Crystal; Symmetry; Case; Theory; Atomic volume [Å³ per atom]; observed
InGeBi; No. 8; -; r2SCAN; 27.1; -
BiGaIn₆; No. 123; (100) plane strained biaxially by +3%; MACE-MPA-0 (machine-learned potential); 27.1; -
WSe₃; No. 127; -; PET-OMAD-S (machine-learned potential); 35.0; -
CuAu-ordered In₀.₅Ga₀.₅P; -; (001) plane strained biaxially by -1.2%; GFN1-xTB (tight binding); 23.8; -
Sn₅Ag₃; No. 8; -; HSE06; 24.1; -
NiPdFe₃Mn; No. 6; -; PBEsol; 11.6; -
V3CP; Cmcm; -; r2SCAN; 11.2; -
Zn₂Hg₂CdS₅; No. 160; -; r2SCAN; 23.2; -
CuSiF6; P-1; -; HSE06; 11.6; -
In₂K₃Br₅; No. 139; (100) plane strained biaxially by -3.6%; PET-OMat-S (machine-learned potential); 36.1; -
AlNiTi₆; No. 200; -; HSE06; 15.7; -
Zr2HfPdSi4; Pm; +2.4% uniaxial strain along [100]; MACE-MPA-0 (machine-learned potential); 17.1; -
Si₃CO₈; No. 5; -; SevenNet-0+D3(BJ) (machine-learned potential); 14.2; -
YIrAgAl5; C2/m; -1% uniaxial strain along [010]; r²SCAN+D3(BJ); 17.8; -
SnSe₂; No. 166; -; r²SCAN+D3(BJ); 26.7; SnSe2 (P-3m1): volume 25.64 Å³/atom (diffraction)
AlBaBr₆; No. 225; -; r²SCAN-L; 44.8; -